{"compound": "WO3", "space_group": "Pm-3m", "system": "at 10 GPa", "experiment": "WO3 (P21/c) at ambient pressure: density = 7.16 g/cm³ (crystalline, approximate); WO3 (Pm-3m) at ambient pressure: a = 3.772 Å (powder)", "method": "DFT-HSE06", "unit-cell edge length a [Å]": 3.746, "crystal density [g cm⁻³]": 7.321, "average nearest-neighbor distance [Å]": 1.873, "shortest W nearest-neighbour distance [Å]": 1.873, "maximum first-shell bond length around tungsten [Å]": 1.873, "relative volume variation [%]": -3.403}
{"compound": "SrLaRu2Ge2", "space_group": "P4mm", "system": "+6.75% shear strain between [100] and [001]", "method": "r2SCAN+SOC", "electronic density of states near the Fermi level (within about 0.2 eV) [states/eV per atom]": 0.680}
{"compound": "Ti6Cd2P", "space_group": "P-62m", "system": "on the lattice of Ti6Ga2P", "method": "MGGAC", "electronic density of states near the Fermi level (within about 0.2 eV) [states/eV per atom]": 1.280}
{"compound": "CaGdSeS", "space_group": "P4mm, No. 99", "method": "SevenNet-0 (machine-learned potential)", "remark": "not the ground state", "lowest zone-center optical phonon frequency (negative if imaginary) [cm-1]": 36.12}
{"compound": "KMg₄PAs₂", "space_group": "P4/mmm, No. 123", "method": "DFT-PBEsol", "ΔE_f [eV atom⁻¹]": -0.62}
{"compound": "Pd₃Te₈", "space_group": "R3̄, No. 148", "method": "MACE-MPA-0 (machine-learned potential)", "atomic volume [A^3/atom]": 26.6}
{"compound": "MoCoPt₂", "space_group": "Pmm2, No. 25", "system": "magnetic moments in a 90° spiral", "method": "DFT-r2SCAN", "net spin moment [μ_B/atom]": 0.00}
{"compound": "Zr₂Zn₃Al₃", "space_group": "Pmmm, No. 47", "method": "PET-MAD-S 1.6 (machine-learned potential)", "bulk elastic modulus [GPa]": 101}
{"compound": "BaSnO2Br2", "space_group": "P4mm", "method": "r2SCAN+rVV10", "ΔE_f [eV atom⁻¹]": -1.84}
{"compound": "Cu₃SbTe₄", "space_group": "I4̄2m, No. 121", "system": "+3% equibiaxial strain in (001)", "method": "DFT-HSE06", "computed E_g [eV]": 0.00}
{"compound": "Ba₂BiSbO₆", "space_group": "R3̄, No. 148", "system": "-1% equibiaxial strain in (0001)", "method": "QSGW", "computed minimum vertical band gap [eV]": 4.991, "median optical transition energy [eV]": 9.910}
{"compound": "BaAl₂Ga₂O₇", "space_group": "P6₃/m, No. 176", "method": "DFT (LDA)", "computed E_g [eV]": 3.96}